DFT results

compound	symmetry	observed	method	result
cubic Co3Se4	-	-	DFT (r2SCAN)	maximum spin moment within an atomic sphere 2.04 μ_B
Ba13In2	P-1	-	DFT (r2SCAN)	maximum spin moment within an atomic sphere 0.19 μ_B
Fe4CuZn5	P4/mmm	-	DFT (r2SCAN)	maximum spin moment within an atomic sphere 2.73 μ_B
V3FeGa2	Cmmm	-	DFT (r2SCAN)	maximum spin moment within an atomic sphere 2.76 μ_B
GdMoC2	Pnma	-	DFT (r2SCAN)	maximum spin moment within an atomic sphere 6.91 μ_B; mean spin-splitting energy over the uppermost 1 eV of the occupied bands 0.034 eV; mean spin splitting ⟨ΔEs⟩ of the empty bands (lowest 1 eV) 0.031 eV; energy difference E_non-AM − EAM between the most stable non-altermagnetic and altermagnetic orders 0.5 meV per magnetic atom
Sr2FePt4Ge3	P-4m2	-	DFT (r2SCAN)	maximum spin moment within an atomic sphere 3.25 μ_B
CeYGeCl2	P3m1	-	r2SCAN+rVV10	maximum spin moment within an atomic sphere 1.01 μ_B
Zr4Mn3Ir	P2/m	-	DFT (r2SCAN)	maximum spin moment within an atomic sphere 3.61 μ_B
MnSc2Se4	C2/m	MnSc2Se4 (Fd-3m): ordered moment = 3.57 μB (for Mn, 1.25 K, neutron powder diffraction)	DFT (r2SCAN)	maximum spin moment within an atomic sphere 4.37 μ_B
SrRhPuO6	P-31c	-	r2SCAN+U	maximum spin moment within an atomic sphere 1.53 μ_B
NiTiTeO6	P-31c	-	r2SCAN+U	maximum spin moment within an atomic sphere 1.76 μ_B; mean spin-splitting energy over the uppermost 1 eV of the occupied bands 0.018 eV; mean spin splitting ⟨ΔEs⟩ of the empty bands (lowest 1 eV) 0.009 eV; energy difference E_non-AM − EAM between the most stable non-altermagnetic and altermagnetic orders 0.9 meV per magnetic atom
InVF4	C2/c	-	r2SCAN+U	maximum spin moment within an atomic sphere 1.52 μ_B; mean spin-splitting energy over the uppermost 1 eV of the occupied bands 0.079 eV; mean spin splitting ⟨ΔEs⟩ of the empty bands (lowest 1 eV) 0.020 eV; energy difference E_non-AM − EAM between the most stable non-altermagnetic and altermagnetic orders 0.0 meV per magnetic atom
AlRh2O6	P42/mnm	-	DFT (r2SCAN)	maximum spin moment within an atomic sphere 0.30 μ_B; energy difference E_non-AM − EAM between the most stable non-altermagnetic and altermagnetic orders -0.3 meV per magnetic atom
MgHf2Co3	P4/mmm	-	DFT (r2SCAN)	maximum spin moment within an atomic sphere 1.42 μ_B
olivine Fe2SiS4	-	-	DFT (r2SCAN)	maximum spin moment within an atomic sphere 3.39 μ_B; mean spin-splitting energy over the uppermost 1 eV of the occupied bands 0.015 eV; mean spin splitting ⟨ΔEs⟩ of the empty bands (lowest 1 eV) 0.009 eV; energy difference E_non-AM − EAM between the most stable non-altermagnetic and altermagnetic orders 6.0 meV per magnetic atom
Sr2TaVO6	P2_1/c	-	r2SCAN+U	maximum spin moment within an atomic sphere 1.48 μ_B; energy difference E_non-AM − EAM between the most stable non-altermagnetic and altermagnetic orders -23 meV per magnetic atom
MnRhPdIn	I-4m2	-	DFT (r2SCAN)	maximum spin moment within an atomic sphere 4.12 μ_B
CrNi2Ir	Pmm2	-	DFT (r2SCAN)	maximum spin moment within an atomic sphere 2.18 μ_B
MnCoRuSn	F-43m	-	DFT (r2SCAN)	maximum spin moment within an atomic sphere 3.70 μ_B
hexagonal CsMnF3	-	CsMnF3 (Pm-3m): ordered moment = 4.77 μB (for Mn, 10 K, neutron powder diffraction)	r2SCAN+U	maximum spin moment within an atomic sphere 4.29 μ_B; mean spin-splitting energy over the uppermost 1 eV of the occupied bands 0.000 eV; mean spin splitting ⟨ΔEs⟩ of the empty bands (lowest 1 eV) 0.005 eV; energy difference E_non-AM − EAM between the most stable non-altermagnetic and altermagnetic orders 1.4 meV per magnetic atom
Cs3RbOs2O8	P-3m1	-	DFT (r2SCAN)	maximum spin moment within an atomic sphere 0.66 μ_B
MgZr6Fe2	Immm	-	DFT (r2SCAN)	maximum spin moment within an atomic sphere 1.50 μ_B
Ra3MnNb2O9	P-3m1	-	r2SCAN+U	maximum spin moment within an atomic sphere 4.29 μ_B
TlAg2ReBr8	P2/m	-	r2SCAN+rVV10	maximum spin moment within an atomic sphere 1.70 μ_B
rhombohedral GdOF	-	-	DFT (r2SCAN)	maximum spin moment within an atomic sphere 6.87 μ_B
Fr2KU2Si4O14	Cmmm	-	r2SCAN+U	maximum spin moment within an atomic sphere 1.28 μ_B
Tl4PaSe4	C2/m	-	r2SCAN+rVV10	maximum spin moment within an atomic sphere 0.97 μ_B
Rb2RuBrCl5	I4mm	-	r2SCAN+rVV10	maximum spin moment within an atomic sphere 1.35 μ_B
Rb4Pu3HfTe8	R-3m	-	r2SCAN+rVV10	maximum spin moment within an atomic sphere 5.16 μ_B
Zr2CoCuZn	P21/m	-	DFT (r2SCAN)	maximum spin moment within an atomic sphere 0.92 μ_B
BaCuCmO2(BO3)	P4bm	-	r2SCAN+U	maximum spin moment within an atomic sphere 6.52 μ_B; mean spin-splitting energy over the uppermost 1 eV of the occupied bands 0.011 eV; mean spin splitting ⟨ΔEs⟩ of the empty bands (lowest 1 eV) 0.009 eV; energy difference E_non-AM − EAM between the most stable non-altermagnetic and altermagnetic orders 0.0 meV per magnetic atom
KAuAmSe3	Cmcm	-	r2SCAN+rVV10	maximum spin moment within an atomic sphere 5.81 μ_B; energy difference E_non-AM − EAM between the most stable non-altermagnetic and altermagnetic orders -89 meV per magnetic atom